Calculated properties

Ni5Ag2Sn (I4/mmm) was studied in v2-sregTM, where its N(E) within ~0.2 eV of E$_{F}$ equals 0.961 states/eV per atom.

Within PBEsol+SOC, ordered LaTe$_{0.5}$S$_{0.5}$ (No. 166) is found to have a calculated energy gap of 0.00 eV.

Within PET-OMat-S (machine-learned potential), Y2Pt4In3 (P-3m1) is found to have a heat of formation of -0.78 eV atom⁻¹.

B31 nickel monosilicide (shear strain of +3.6% between the [001] and [100] directions) was studied in r²SCAN, where its N(E) within ~0.2 eV of E$_{F}$ equals 0.263 states/eV per atom, its strain-induced change in total energy equals 7.070 meV/atom and its shearing stress (τ) equals 5.245 GPa.

Ba$_{3}$YZn$_{4}$ (No. 123) was studied in PBEsol+SOC, where its N(E) within ~0.2 eV of E$_{F}$ equals 0.777 states/eV per atom.

Within r²SCAN, B35 iron germanide (ε_[11$\bar{2}$0] = +1.6%, uniaxial) is found to have a magnetic moment per atom of 1.12 Bohr magnetons per atom. In experiments on unstrained FeGe (B20, P213), the saturation moment per atom is 0.5 μB (bulk, field-saturated helimagnet).

molybdenum diphosphide (MoP$_{2}$) (No. 12) was studied in r²SCAN, where its lattice constant a equals 8.478 angstrom, its lattice parameter b equals 3.170 angstrom, its c lattice constant equals 7.491 angstrom, its ρ$_{calc}$ equals 5.970 g/cm^3, its mean NN distance equals 2.391 angstrom and its cell angle beta (conventional cell) equals 119.2 degrees. When it is measured, c = 7.472 Å (X-ray diffraction, on the paper's own axes).

Within GGA-PBEsol, Lu2CuO4 (I4/mmm) (on the lattice of La2CuO4) is found to have a mean NN distance of 2.155 angstrom and a Lu-site bond length averaged over the 4 nearest neighbours of 2.287 angstrom.

Nb$_{2}$MnFeIr$_{2}$Al$_{2}$ (No. 115) (under biaxial strain of +1.5% in the (001) plane, other dimensions fixed) was studied in HSE, where its N(E) within ~0.2 eV of E$_{F}$ equals 0.212 states/eV per atom, its spin polarisation in the vicinity of the Fermi level equals 33.31 % and its largest local spin magnetic moment μ$_{spin}$ equals 2.321 μ_B.

K$_{2}$PbBr$_{6}$ (No. 87) was studied in HSE, where its electron effective mass equals 0.50 mₑ.

Within PBE0-1/3, Ag$_{2}$SnSe$_{2}$Te (No. 36) is found to have a volume per atom of 29.7 A^3/atom.

SnClI (No. 62) was studied in rVV10 (remark: doubtful), where its orientationally averaged effective hole mass (harmonic average) equals 0.624 mₑ.

Fe$_{2}$Co$_{3}$Ni$_{4}$ (No. 12) was studied in GGA-PBEsol, where its ρ$_{calc}$ equals 9.127 g/cm^3, its mean NN distance equals 2.442 angstrom, its lattice constant a equals 7.854 angstrom, its lattice parameter b equals 3.476 angstrom, its c lattice constant equals 7.394 angstrom and its cell angle beta (conventional cell) equals 109.4 degrees.

Within r²SCAN, In$_{5}$GaNAs$_{5}$ (No. 8) (under 6 GPa pressure) is found to have a distance from In to its farthest first-shell neighbor of 2.645 angstrom and a volume strain ε$_{V}$ of -7.528 %.

Ba$_{3}$Sr$_{5}$Mg (No. 44) (under biaxial strain of +1.5% in the (010) plane, other dimensions fixed) was studied in MS1, where its N(E) within ~0.2 eV of E$_{F}$ equals 1.079 states/eV per atom.

Within r²SCAN, CuPAsN (No. 24) is found to have a volume per atom of 14.6 A^3/atom.